Simulation summary

## Ba2LaRuO6 (R-3), +0.8% axial strain in the [1-100] direction
DFT-HSE06 results
remark: doubtful: the cells may differ in a second way, such as a distortion that only some of them made, so their differences needn't come from the stated change
theoretical band gap Eg: 2.21 eV

## PdS2Br6 (P-1)
B1WC results
theoretical band gap Eg: 2.19 eV

## Na2InGaTe4 (Fmm2)
DFT-r2SCAN results
theoretical band gap Eg: 0.80 eV

## 1T'-TaTe2 (C2/m), at 1.5 GPa
r2SCAN+D3(BJ) results
theoretical band gap Eg: 0.00 eV
lab value: TaTe2 (C2/m) at ambient pressure: band gap 0 eV (metallic, no gap)

## La3YSc2O9 (P3m1), cell parameters taken from La3YLu2O9
DFT-HSE06 results
theoretical band gap Eg: 4.95 eV

## PbRuO3 (P2_1/m), under 8 GPa
rVV10 results
theoretical band gap Eg: 0.19 eV

## hexagonal cadmium telluride
GW (G0W0 from PBE) results
theoretical band gap Eg: 1.45 eV
lab value: CdTe (P63mc): band gap 1.47 eV (film, UV-Vis absorption)

## ScO2 (I41/amd)
DFT-HSE06 results
theoretical band gap Eg: 0.00 eV

## BaZn2Si2O7 (Cmcm), +4.5% shear strain between [100] and [001]
DFT-HSE06 results
theoretical band gap Eg: 5.25 eV

## Ag2HgGeSe4 (Pmn2_1)
HSE12s results
theoretical band gap Eg: 0.71 eV

## C4H12Br4FeAs (F-43m), under +3% shear between [001] and [110]
HSE06+D3 results
theoretical band gap Eg: 3.19 eV

## indium vanadate (I4_1/a), cell parameters taken from ScVO4
DFT-HSE06 results
theoretical band gap Eg: 3.29 eV